| Compound | Symmetry | measured | Theory | Result |
|---|---|---|---|---|
| SrCdZn2Sn | Imm2 | - | PET-MAD-S 1.6 (machine-learned potential) | shear modulus (Hill average) 21.84 GPa; Young's modulus (Hill average) 56.84 GPa; Poisson's ratio (Hill average) 0.301; longitudinal speed of sound in a polycrystal 3.480 km/s; transverse speed of sound in a polycrystal 1.855 km/s; elastic Debye temperature 215.3 K |
| magnesium orthogermanate | #74 | Mg2GeO4 (Pnma): longitudinal speed of sound 7.4 km/s (polycrystal, 98.3% dense, 293 K, ultrasonic); Mg2GeO4 (spinel, Fd-3m): shear modulus 110 GPa (single crystal, 298 K) | DFT-PBEsol | shear modulus (Hill average) 76.63 GPa; Young's modulus (Hill average) 197.6 GPa; energy relative to the Fd-3m structure 32.23 meV/atom; Poisson's ratio (Hill average) 0.289; longitudinal speed of sound in a polycrystal 7.823 km/s |
| TiAuCuZn | F-43m | - | PET-OMat-S (machine-learned potential) | shear modulus (Hill average) 27.71 GPa; Young's modulus (Hill average) 77.59 GPa; elastic constant C11 135.8 GPa; elastic constant C12 126.2 GPa; elastic constant C44 70.96 GPa; Poisson's ratio (Hill average) 0.400 |
| Hg1 Pb2 Sn3 Te6 | #12 | - | PET-OMat-S (machine-learned potential) | shear modulus (Hill average) 14.95 GPa; Young's modulus (Hill average) 39.44 GPa; Poisson's ratio (Hill average) 0.319; longitudinal speed of sound in a polycrystal 2.786 km/s; transverse speed of sound in a polycrystal 1.438 km/s; elastic Debye temperature 149.1 K |
| manganese thiochromite | #2 | MnCr2S4 (Fd-3m): ordered moment 4.7 μB (powder, for Mn, 4.2 K, neutron diffraction) | DFT-PBEsol | shear modulus (Hill average) 44.90 GPa; Young's modulus (Hill average) 106.4 GPa; highest zone-centre vibration of the computed cell 368.3 cm⁻¹; largest spin moment on one atom 3.726 μB; Poisson's ratio (Hill average) 0.185; longitudinal speed of sound in a polycrystal 5.170 km/s |
| As1 F1 La1 Rh1 | #129 | - | PET-MAD-S 1.6 (machine-learned potential) | shear modulus (Hill average) 42.46 GPa; Young's modulus (Hill average) 111.8 GPa; elastic constant C11 167.8 GPa; elastic constant C12 60.24 GPa; elastic constant C13 87.49 GPa; elastic constant C33 114.0 GPa |
| As1 H1 K1 Na1 | #156 | - | PET-OMat-S (machine-learned potential) | shear modulus (Hill average) 7.07 GPa; Young's modulus (Hill average) 18.30 GPa; elastic constant C11 36.47 GPa; elastic constant C12 15.53 GPa; elastic constant C13 4.04 GPa; elastic constant C33 21.79 GPa |
| Al4 N2 P1 Sb1 | #6 | - | SevenNet-0 (machine-learned potential) | shear modulus (Hill average) 32.15 GPa; Young's modulus (Hill average) 86.17 GPa; Poisson's ratio (Hill average) 0.340; longitudinal speed of sound in a polycrystal 6.040 km/s; transverse speed of sound in a polycrystal 2.974 km/s; elastic Debye temperature 390.7 K |
| In1 S2 Sc1 | #160 | - | PET-OMAD-S (machine-learned potential) | shear modulus (Hill average) 27.43 GPa; Young's modulus (Hill average) 69.66 GPa; elastic constant C11 86.49 GPa; elastic constant C12 27.58 GPa; elastic constant C13 29.10 GPa; elastic constant C33 112.9 GPa |
| Cd1 Mg2 S2 Te3 Zn2 | #8 | - | DFT-PBEsol | shear modulus (Hill average) 17.85 GPa; Young's modulus (Hill average) 47.76 GPa; highest zone-centre vibration of the computed cell 343.2 cm⁻¹; energy of mixing from CdZn4S2Te3 and CdMg4S2Te3 in the Cm structure 26.25 meV/atom; Poisson's ratio (Hill average) 0.338; longitudinal speed of sound in a polycrystal 3.999 km/s |
| Ag1 Al1 In1 Zr1 | #47 | - | PET-MAD-S 1.6 (machine-learned potential) | shear modulus (Hill average) 48.09 GPa; Young's modulus (Hill average) 122.8 GPa; Poisson's ratio (Hill average) 0.276; longitudinal speed of sound in a polycrystal 4.575 km/s; transverse speed of sound in a polycrystal 2.544 km/s; elastic Debye temperature 315.9 K |
| Ce3Tl3Se2STe3 | Cm | - | PET-OMat-S (machine-learned potential) | shear modulus (Hill average) 16.52 GPa; Young's modulus (Hill average) 41.57 GPa; Poisson's ratio (Hill average) 0.258; longitudinal speed of sound in a polycrystal 2.802 km/s; transverse speed of sound in a polycrystal 1.600 km/s; elastic Debye temperature 162.7 K |
| Au1 P2 | #14 | - | PET-MAD-S 1.6 (machine-learned potential) | shear modulus (Hill average) 36.53 GPa; Young's modulus (Hill average) 95.46 GPa; Poisson's ratio (Hill average) 0.307; longitudinal speed of sound in a polycrystal 4.179 km/s; transverse speed of sound in a polycrystal 2.206 km/s; elastic Debye temperature 274.7 K |
| H1 I2 Rb1 | #140 | - | MACE-MPA-0 (machine-learned potential) | shear modulus (Hill average) 5.32 GPa; Young's modulus (Hill average) 13.48 GPa; elastic constant C11 20.84 GPa; elastic constant C12 11.24 GPa; elastic constant C13 5.13 GPa; elastic constant C33 10.34 GPa |
| Hf8 In1 | #139 | - | MACE-MPA-0 (machine-learned potential) | shear modulus (Hill average) 41.57 GPa; Young's modulus (Hill average) 111.1 GPa; elastic constant C11 173.5 GPa; elastic constant C12 62.68 GPa; elastic constant C13 101.5 GPa; elastic constant C33 137.0 GPa |
| Ge5 Pb2 Sn1 | #160 | - | PET-MAD-S 1.6 (machine-learned potential) | shear modulus (Hill average) 12.57 GPa; Young's modulus (Hill average) 34.29 GPa; elastic constant C11 56.76 GPa; elastic constant C12 31.15 GPa; elastic constant C13 37.77 GPa; elastic constant C33 50.27 GPa |
| Lu1 S1 Sb1 | #139 | - | MACE-MPA-0 (machine-learned potential) | shear modulus (Hill average) 32.43 GPa; Young's modulus (Hill average) 83.05 GPa; elastic constant C11 112.9 GPa; elastic constant C12 58.36 GPa; elastic constant C13 27.60 GPa; elastic constant C33 116.7 GPa |
| Cu1 Hg1 S1 Te1 | #160 | - | MACE-MPA-0 (machine-learned potential) | shear modulus (Hill average) 10.17 GPa; Young's modulus (Hill average) 28.28 GPa; elastic constant C11 52.62 GPa; elastic constant C12 31.85 GPa; elastic constant C13 35.18 GPa; elastic constant C33 90.89 GPa |
| C1 Co3 Ta8 | #89 | - | MACE-MPA-0 (machine-learned potential) | shear modulus (Hill average) 69.79 GPa; Young's modulus (Hill average) 190.9 GPa; elastic constant C11 371.4 GPa; elastic constant C12 218.1 GPa; elastic constant C13 189.5 GPa; elastic constant C33 272.7 GPa |
| Al1 Mn1 Si1 | #62 | - | PET-OMat-S (machine-learned potential) | shear modulus (Hill average) 131.9 GPa; Young's modulus (Hill average) 319.2 GPa; Poisson's ratio (Hill average) 0.210; longitudinal speed of sound in a polycrystal 8.464 km/s; transverse speed of sound in a polycrystal 5.129 km/s; elastic Debye temperature 734.2 K |
| Fr3HBrCl | C2/m | - | PET-MAD-S 1.6+D3(BJ) (machine-learned potential) | shear modulus (Hill average) 5.38 GPa; Young's modulus (Hill average) 14.09 GPa; highest zone-centre vibration of the computed cell 493.0 cm⁻¹; energy of mixing from Fr3HCl2 and Fr3HBr2 in the P-3m1 structure 2.774 meV/atom; Poisson's ratio (Hill average) 0.310; longitudinal speed of sound in a polycrystal 1.904 km/s |
| post-perovskite calcium stannate | - | CaSnO3 (Pnma): shear modulus 89.3 GPa (powder, ultrasonic interferometry); CaSnO3 (orthorhombic, Pnma): longitudinal speed of sound 6.97 km/s (polycrystal); CaSnO3 (perovskite structure, Pnma): transverse speed of sound 3.87 km/s (polycrystal) | DFT-r2SCAN | shear modulus (Hill average) 79.03 GPa; Young's modulus (Hill average) 201.7 GPa; highest zone-centre vibration of the computed cell 695.1 cm⁻¹; Poisson's ratio (Hill average) 0.276; longitudinal speed of sound in a polycrystal 6.750 km/s; transverse speed of sound in a polycrystal 3.756 km/s |
| Lu1 O4 Sr1 | #8 | - | DFT-PBEsol | shear modulus (Hill average) 25.64 GPa; Young's modulus (Hill average) 70.31 GPa; Poisson's ratio (Hill average) 0.371; longitudinal speed of sound in a polycrystal 4.390 km/s; transverse speed of sound in a polycrystal 1.988 km/s; elastic Debye temperature 277.4 K |
| Bi2 O7 Te2 | #12 | - | MACE-MPA-0 (machine-learned potential) | shear modulus (Hill average) 13.15 GPa; Young's modulus (Hill average) 32.68 GPa; Poisson's ratio (Hill average) 0.243; longitudinal speed of sound in a polycrystal 2.390 km/s; transverse speed of sound in a polycrystal 1.393 km/s; elastic Debye temperature 177.2 K |